First-principles data

A neutral vacancy on the Te sublattice (V_Te) in orthorhombic La2NTe [Cccm, No. 66] (vs. pure elements, 32 atoms/cell) was studied in HSE06 hybrid DFT (remark: doubtful: it includes the strain energy of another functional's geometry), where its formation energy E_f equals 3.6 eV.
rhombohedral TiSn2S6 [R-3, No. 148] was studied in DFT-LDA (remark: doubtful: it relaxed to a cell whose proportions differ from the given one's by over 8%), where its V/N equals 20 Å³/atom.
A Mn substitutional on Au (Mn_Au) in orthorhombic BaLaAuTe3 [Cmcm, No. 63] (substituted fraction x = 1/6) was studied in r²SCAN+rVV10 (remark: doubtful: it includes the strain energy of another functional's geometry), where its substitution energy equals 0.1 eV.
Within LAK, CuSiO3 [Pmma] (remark: not the ground state; doubtful: it includes the strain energy of another functional's geometry) is found to have an E_form of -2.2 eV/atom.
Within PET-OMat-S (machine-learned potential), cubic HfPtCuIn [F-43m, No. 216] is found to have a bulk modulus K of 146 GPa.
Within HSE06 hybrid DFT, a (100)-oriented tetragonal Ba2SnBi2 surface [P4/mbm, No. 127] (8.4 Å slab) (remark: doubtful) is found to have a near-Fermi-level density of states (DOS, window half-width ≈ 0.2 eV) of 0.526 states/eV per atom.
Within SevenNet-0 (machine-learned potential), monoclinic Ba5SrS6 [C2/m, No. 12] is found to have an E_form of -2.1 eV/atom.
InSn5 [Cmmm] was studied in HSE06 hybrid DFT (remark: doubtful), where its near-Fermi-level density of states (DOS, window half-width ≈ 0.2 eV) equals 0.412 states/eV per atom.
SrPdCuGe2 [I-4m2] was studied in GGA-PBEsol, where its wavenumber of the lowest-lying optical phonon at the Brillouin zone centre (negative if imaginary) equals 41.39 1/cm.
monoclinic Ca4Bi4O8IBr3 [Cm, No. 8] was studied in MACE-MPA-0 (machine-learned potential), where its V/N equals 21 Å³/atom.
P substituting for As (next to 1 As and 3 Pd) in IrPd3As8 [R-3] (1 in 16) was studied in HSE06 hybrid DFT, where its substitution energy equals 0.0 eV.
The neutral Ca self-interstitial (Ca_i) in monoclinic BaCaN4 [C2, No. 5] (vs. pure elements, 24 atoms/cell) was studied in HSE06 hybrid DFT (remark: doubtful: it includes the strain energy of another functional's geometry), where its formation energy E_f equals 2.4 eV.
Within r2SCAN meta-GGA, an Y substitutional on Sn (Y_Sn) in rock salt tin selenide [Fm-3m, No. 225] (substituted fraction x = 1/16) (remark: doubtful) is found to have a substitution energy of -3.4 eV.
monoclinic Ca2Mg2Ag5Au3In4 [Cm, No. 8] was studied in mBEEF, where its near-Fermi-level density of states (DOS, window half-width ≈ 0.4 eV) equals 0.311 states/eV per atom.
A Pb substitutional on Ti (Pb_Ti) in cubic Ti3Pt [Pm-3n, No. 223] (substituted fraction x = 1/24) was studied in AM05 (remark: doubtful: it includes the strain energy of another functional's geometry), where its substitution energy equals 1.2 eV.
A neutral Co-on-Pd antisite defect (Co_Pd) in tetragonal Sc3Co2Pd [P4/mmm, No. 123] (vs. pure elements, 24 atoms/cell) was studied in r2SCAN meta-GGA, where its formation energy E_f equals 1.5 eV.
Sc substituting for Ta in M-YTaO4 [C2/c] (1 in 4) was studied in mBJ (remark: doubtful), where its calculated largest E_g near the Fermi energy equals 2.824 eV. When undoped YTaO4 (C2/c) is measured, the band gap is 5.0 eV (transmittance).
rhombohedral CrAlF6 [R-3, No. 148] was studied in r²SCAN+rVV10, where its m_e* equals 2.64 mₑ.
Within r2SCAN meta-GGA, a film, in (100) orientation, of PdGa3 (around 8 Å in thickness) (remark: doubtful) is found to have a near-Fermi-level density of states (DOS, window half-width ≈ 0.2 eV) of 0.279 states/eV per atom.
Within optPBE-vdW, Pd4AuSn [C2/m] is found to have a near-Fermi-level density of states (DOS, window half-width ≈ 0.2 eV) of 0.412 states/eV per atom.
a (101)-oriented tetragonal WNi3Zn2 surface [P4/mmm, No. 123] (5.1 Å slab) was studied in GGA-PBEsol, where its electron work function equals 4.5 eV.
A nanosheet of monoclinic Mo2STe3 [C2/m, No. 12] (number of layers: 2) was studied in r²SCAN+rVV10, where its ionization potential equals 4.5 eV.
Within HSE06 hybrid DFT, a (100)-oriented tetragonal Y2HfP3 surface [I4/mmm, No. 139] (11.6 Å slab) (remark: doubtful: it includes the strain energy of another functional's geometry) is found to have a surface formation energy of 1.5 J/m2.
Within LDA+U, V2O5 [P-1] is found to have a calculated VBM–CBM gap of 1.8 eV. In the lab, V2O5 (layered bulk V2O5, Pmmn) shows an optical gap of 2.35 eV (optical measurement from earlier literature).